Calculated properties

crystal & symmetry & system & functional & theoretical minimum direct energy gap [eV] & measured \\
\hline
wurtzite aluminium nitride & P6_3mc & at a pressure of 3 GPa & optB88-vdW & 4.420 & AlN (wurtzite, P63mc) at ambient pressure: band gap = 6.1 eV (single crystal, 1.7 K, optical reflectance plus estimated exciton binding energy) \\
B3 aluminium phosphide & - & (001)-plane biaxial strain: -2% & B3LYP & 4.906 & unstrained AlP (zincblende, F-43m): smallest direct gap = 3.62 eV (300 K, excitonic gap, photoluminescence) \\
cubic scandium mononitride & - & -1% [001] uniaxial strain & r2SCAN meta-GGA & 1.260 & unstrained ScN (rock-salt, Fm-3m): smallest direct gap = 2.1 eV \\
zinc-blende BP & F-43m & +1% uniaxial strain along [111] & GFN1-xTB (tight binding) & 3.018 & BP (F-43m): smallest direct gap = 4.25 eV (film, photo- and electroreflectance) \\